Calculated properties

Task: estimate the r²SCAN+D3 result for HgAuSCl (Pbcm).
Answer: heat of formation -0.4 eV atom⁻¹

Measurements on FeAs2 (Pnnm) find a formation enthalpy of -44 kJ/mol (orthorhombic).
Q: What does DFT (PBE) give for FeAs2 (Pnnm)?
A: The heat of formation is -0.3 eV atom⁻¹.

Task: estimate the r2SCAN meta-GGA result for EuIrGe2 (Cmcm).
Answer: heat of formation -0.7 eV atom⁻¹

Q: What does r2SCAN meta-GGA give for ScZrSb (I4/mmm)?
A: The heat of formation is -0.8 eV atom⁻¹.

Q: What does r2SCAN meta-GGA give for TcPt3 (Pm-3m)?
A: The heat of formation is 0.0 eV atom⁻¹.

Q: What does r²SCAN+U give for Pb2Fe4Cr2O11 (R3)?
A: The heat of formation is -1.7 eV atom⁻¹.

Q: What does PBE0 give for NaTl2InF6 (R3)?
A: The heat of formation is -2.4 eV atom⁻¹.

Q: What does r2SCAN meta-GGA give for MgMnNi2Si2 (P21/m)?
A: The heat of formation is -0.5 eV atom⁻¹.

Q: What does r2SCAN meta-GGA give for Nb4Pd5Sn5 (I-4)?
A: The heat of formation is -0.3 eV atom⁻¹.

Q: What does r²SCAN+U give for NeCoF3 (I4/mcm)?
A: The heat of formation is -1.7 eV atom⁻¹.

Experiment gives Ba2TiO4 (P21/c) a formation enthalpy of -3.321 eV per atom.
Q: What does HSE06 hybrid DFT give for barium orthotitanate (P21/c)?
A: The heat of formation is -3.1 eV atom⁻¹.

Task: estimate the r2SCAN meta-GGA result for Cs3SnF5 (Amm2).
Answer: heat of formation -2.7 eV atom⁻¹

Q: What does DFT (PBE) give for DyCuAs2 (P4/nmm)?
A: The heat of formation is -0.8 eV atom⁻¹.

Task: estimate the r²SCAN+rVV10 result for strontium indium sulfide (Cmcm).
Answer: heat of formation -1.3 eV atom⁻¹

Q: What does r2SCAN meta-GGA give for TaPdIn (F-43m)?
A: The heat of formation is -0.1 eV atom⁻¹.

Task: estimate the HSEsol result for RaAl2Se4 (C2).
Answer: heat of formation -1.4 eV atom⁻¹

Task: estimate the r2SCAN meta-GGA result for TlWCl6 (Cm).
Answer: heat of formation -1.1 eV atom⁻¹

Q: What does r²SCAN+U give for CuFeOF3 (C2)?
A: The heat of formation is -2.0 eV atom⁻¹.

Task: estimate the r2SCAN meta-GGA result for Na4Ni3ScO8 (C2/m).
Answer: heat of formation -1.8 eV atom⁻¹

Task: estimate the r2SCAN meta-GGA result for NaMnVO4 (Cmcm).
Answer: heat of formation -2.4 eV atom⁻¹

Task: estimate the r²SCAN+rVV10 result for CuHgSeI (P3m1).
Answer: heat of formation -0.1 eV atom⁻¹

Task: estimate the DFT (PBE) result for Cs5Sr2Sb3 (I4/mmm).
Answer: heat of formation -0.6 eV atom⁻¹

Q: What does DFT (PBE) give for HgNiMn2O6 (R-3)?
A: The heat of formation is -1.2 eV atom⁻¹.

Q: What does r2SCAN meta-GGA give for MnNiAs (R3m)?
A: The heat of formation is -0.4 eV atom⁻¹.

Q: What does r²SCAN+rVV10 give for Fr3Ra2SbBr4 (P4/mmm)?
A: The heat of formation is -1.8 eV atom⁻¹.

Task: estimate the r2SCAN meta-GGA result for SrAuSb (P63/mmc).
Answer: heat of formation -1.0 eV atom⁻¹

Task: estimate the r2SCAN meta-GGA result for PbOs2O6 (Cmmm).
Answer: heat of formation -1.1 eV atom⁻¹

Q: What does r2SCAN meta-GGA give for BaAgTiRuO6 (P4mm)?
A: The heat of formation is -2.0 eV atom⁻¹.

Q: What does r²SCAN+U give for CaCrF4 (Fddd)?
A: The heat of formation is -3.5 eV atom⁻¹.

Task: estimate the r2SCAN meta-GGA result for Ni2FeSe2 (C2).
Answer: heat of formation -0.2 eV atom⁻¹

Q: What does r²SCAN+rVV10 give for ScHf3N5 (Cm)?
A: The heat of formation is -2.0 eV atom⁻¹.

Task: estimate the r2SCAN meta-GGA result for Cs2NiGeBr6 (P-6m2).
Answer: heat of formation -1.2 eV atom⁻¹